First-principles data

| Crystal | Symmetry | Case | Theory | Remark | Volume [Å^3/atom] | observed |
|---|---|---|---|---|---|---|
| CuMoNbTi | F-43m | - | hybrid DFT (HSE06) | - | 15.5 | - |
| chalcopyrite cadmium tin diarsenide | I-42d | biaxial ε∥ = -1.5%, (100) plane | DFT (PBEsol) | - | 27.6 | - |
| InTi2ZrC | P4/mmm | - | hybrid DFT (HSE06) | - | 16.3 | - |
| Hg2Te2Se3S | Cm | +1.5% biaxial strain in the (001) plane | r2SCAN+D3(BJ) | - | 27.5 | - |
| NbGa | P21/m | - | PET-MAD-S 1.6 (machine-learned potential) | - | 16.5 | - |
| NiAs-type baria | - | ε_[1-100] = +1.2%, uniaxial | hybrid DFT (HSE06) | - | 20.5 | - |
| GaIn4P3As2 | Imm2 | - | DFT (PBEsol) | - | 25.3 | - |
| AuIn4Sb5 | R3m | - | DFT (r2SCAN) | - | 33.8 | - |
| AuK5I2Br2 | Cm | - | DFT (PBEsol) | - | 38.5 | - |
| AlBSb2 | P-4m2 | - | PET-OMat-S (machine-learned potential) | - | 24.0 | - |
| Al3FeMn2 | P4/mmm | - | SevenNet-0 (machine-learned potential) | - | 12.3 | - |
| AuK2Cs3Sb2 | R-3m | - | r2SCAN+D4 | - | 40.8 | - |
| SiS2 (silicon(IV) sulfide) | Pna21 | - | PET-MAD-S 1.6 (machine-learned potential) | - | 22.1 | SiS2 (I-42d): volume = 21.34 Å³/atom (diffraction) |
| Si3Ge11 | R3m | - | DFT (r2SCAN) | - | 22.2 | - |
| GaBNAs | P-6m2 | P = 1 GPa | r2SCAN+D3(BJ) | - | 15.5 | - |
| Ag3Ca2 | P-3m1 | - | HISS | - | 27.6 | - |
| PdTaSi | P-62m | - | r2SCAN+rVV10 | - | 14.9 | - |
| Cd3BeS2Te2 | R3m | - | DFT (PBEsol) | - | 26.2 | - |
| Ba3SrTa2O9 | P-3m1 | -2% biaxial strain in the (0001) plane | DFT (PBEsol) | - | 15.1 | unstrained Ba3SrTa2O9 (P63/mmc): volume = 16.34 Å³/atom (diffraction) |
| AuF2 (gold(II) fluoride) | Cmce | - | r2SCAN+D3(BJ) | - | 15.2 | - |
| Ga2Zn2Y | I4/mmm | - | WC | - | 17.7 | - |
| Zn2Co2Ge | P-3m1 | ε_[11-20] = -2.4%, uniaxial | optPBE-vdW | - | 13.8 | - |
| Al3MgBa | I-4m2 | - | PBEsol+D3(BJ) | - | 23.6 | - |
| rutile-type ruthenia | - | biaxial ε∥ = +1%, (110) plane | MACE-MPA-0 (machine-learned potential) | - | 11.1 | unstrained RuO2 (P42/mnm): volume = 10.46 Å³/atom (diffraction) |
| MgFe2Y3 | P4/mmm | - | DFT (r2SCAN) | doubtful: it relaxed to a cell whose proportions differ from the given one's by over 8% | 23.7 | - |
| RuLa | Pm-3m | - | OFR2 | - | 21.7 | - |
| Ge5Si3 | Pm | biaxial ε∥ = +1.2%, (001) plane | r2SCAN+rVV10 | - | 21.9 | - |
| In2Al2PAsSb2 | Cm | ε_[100] = -1.5%, uniaxial | r2SCAN+SOC | - | 27.8 | - |
| FeIr4 | R-3m | - | DFT (PBEsol) | - | 13.6 | - |
| In3ZrHf2Mg6 | C2/m | - | HSE12s | - | 21.3 | - |
| IrSnTe4 | C2/m | +4.5% uniaxial strain along [001] | DFT (PBEsol) | - | 27.5 | - |
| TiHfBS | P-3m1 | - | MACE-MPA-0 (machine-learned potential) | - | 14.7 | - |